formula, space group, functional, remark, result, experiment
cubic BaTe (100) on top of orthorhombic perovskite BaTiO3 (100), -, r²SCAN+rVV10 with HSE06 band edges, -, VBM of BaTe relative to BaTiO3 2.65 eV; CBM of BaTe relative to BaTiO3 1.18 eV, -
"cubic HfC (100) on α-W (100), coincidence cell 2", -, r²SCAN+rVV10, -, interface separation energy 5.93 J m-2; minimum distance across the interface d_min 2.11 Å; CPD -0.165 eV, -
rock-salt ScBi, Fm-3m, r²SCAN+rVV10, -, crystal density 7.88 g/cc; energy relative to the most stable decomposition products 6 meV/atom; cohesive energy 4.24 eV atom⁻¹; DOS at the Fermi level 0.16 per eV per atom, -
CaZnOS (calcium zinc oxysulfide), P6_3mc, HSE06, -, calculated band gap E_g 4.04 eV, "optical gap 4.5 eV (the peak of the host exciton's band, not its onset, at 10 K, by luminescence excitation spectroscopy, on a powder)"
cubic Mo3Ga (100) on orthorhombic GeAsSe (001), -, r²SCAN+rVV10, this method failed a lab check: work of separation, interface separation energy 2.26 J m-2, -
orthorhombic BaMgF4 (010) on top of cubic BaSnO3 (110), -, r²SCAN+rVV10 with HSE06 band edges, -, VBM of BaMgF4 relative to BaSnO3 -2.40 eV; CBM of BaMgF4 relative to BaSnO3 4.48 eV, -
zinc-blende AlAs, F-43m, r²SCAN+rVV10, -, bulk elastic modulus 77 GPa, bulk modulus 77 GPa (zincblende)
P3121 BaZnO2(10-10) on R-3m Al4C3(0001), -, r²SCAN+rVV10, -, interface separation energy 1.82 J m-2; minimum distance across the interface d_min 1.84 Å; interface dipole (ID) 0.0113 eV, -